r2SCAN predicts that vanadium mononitride (VN) [P6$_{3}$/mmc] has a V/N of 8.8 Å^3/atom. Measurements on VN (Fm-3m) find a volume of 8.82 Å³/atom (293 K, diffraction).

r2SCAN gives La3SbO3 [Fmmm] a V/N of 24.3 Å^3/atom. Experiment gives La3SbO3 (C2/m) a volume of 22.02 Å³/atom (293 K, diffraction).

r2SCAN gives Cs$_{3}$GaIn$_{2}$Sb$_{12}$ [C2] a V/N of 41.6 Å^3/atom.

r2SCAN predicts that Cd$_{2}$InNaS$_{4}$ [I-42m] has a V/N of 26.0 Å^3/atom.

HSE06 predicts that B$_{17}$N$_{3}$O$_{21}$ [C2] has a V/N of 17.9 Å^3/atom.

r2SCAN+U predicts that O$_{5}$PV$_{2}$ [I4$_{1}$/amd] has a V/N of 11.3 Å^3/atom.

r2SCAN predicts that MgSSeY [Cmcm] has a V/N of 22.4 Å^3/atom.

r2SCAN+U predicts that K5CuO2(O2) [Cccm] has a V/N of 19.9 Å^3/atom.

r2SCAN+rVV10 predicts that Br$_{4}$Ga$_{2}$Mg$_{2}$SeTe [R3m] has a V/N of 27.0 Å^3/atom.

HSEsol predicts that Ba$_{5}$Hf$_{4}$S$_{13}$ [I4/mmm] has a V/N of 25.0 Å^3/atom.

r2SCAN predicts that TiTc2Se (titanium technetium selenide) [P4/nmm] has a V/N of 16.9 Å^3/atom.

r2SCAN predicts that InLuO$_{7}$SbY [Imma] has a V/N of 12.7 Å^3/atom.